We ran DFT-PBEsol on cubic Fe3Ni in Pm-3m (using the Fe3Pd cell parameters) and found that its calculated band gap is 0.0 eV.
We ran HSE06@PBE on monoclinic ordered Sn0.5Si0.5O2 in P2_1 (using the GeSiO4 cell parameters) and found that its calculated band gap is 4.2 eV.
We ran GW (G0W0@PBE) on tetragonal AsF5 in I4/m (+0.5% equibiaxial strain in (001)) and found that its calculated band gap is 7.8 eV.
We ran DFT-PBE on monoclinic YScSi2O7 in C2 (strained +5.4% in shear between [010] and [100]) and found that its calculated band gap is 4.8 eV.
When HgZnTe2 in P-4m2 (-4.5% uniaxial strain along [001]) is calculated with HSE06@PBE, the calculated band gap is 0.8 eV.
We ran GW (G0W0@PBEsol) on wurtzite AlN in P63mc (+2% uniaxial strain along [0001], other dimensions held) and found that its calculated band gap is 5.6 eV. In the lab, unstrained AlN (wurtzite, P63mc) shows a band gap of 6.0 eV (300 K).
We ran DFT (LDA) on monoclinic ordered SnS0.5Te0.25Se0.25 in Pm (-1.2% equibiaxial strain in (001)) and found that its calculated band gap is 0.4 eV.
When monoclinic NaAgGeS3 in P2_1 is calculated with HSE06@PBE, the calculated band gap is 2.6 eV.
We ran DFT-PBEsol on cubic ordered K0.5Rb0.5Au in Fm-3m and found that its calculated band gap is 0.0 eV.
When Au3Cu3Sn5Bi in P3m1 is calculated with WC, the calculated band gap is 0.0 eV.
When Cu2GaAlO4 in P-3m1 is calculated with WC, the calculated band gap is 1.3 eV. Measurements on CuAl0.5Ga0.5O2 (alloy, R-3m) find a band gap of 2.84 eV (optical absorption).
When rutile SnO2 in P42/mnm (+1.2% shear strain between [001] and [100]) is calculated with HSE06@PBE, the calculated band gap is 2.7 eV. Measurements on SnO2 (P42/mnm) find a band gap of 3.5 eV (n-type electrode).
We ran DFT-PBE on trigonal In2BAs3 in P3m1 ((0001)-plane biaxial strain: +3%, cell clamped out of plane) and found that its calculated band gap is 0.0 eV.
We ran DFT-PBEsol on tetragonal TeSe2 in P4_32_12 ((110)-plane biaxial strain: +2%, cell clamped out of plane) and found that its calculated band gap is 0.6 eV.
We ran DFT (LDA) on cubic In3Au in Fm-3m (using the In3Ga cell parameters) and found that its calculated band gap is 0.0 eV.
When MgZnO2 in R-3m (+1.2% uniaxial strain along [0001]) is calculated with GW (G0W0@PBE), the calculated band gap is 4.1 eV. Experiment gives Mg0.5Zn0.5O (alloy) a band gap of 4.5 eV (film).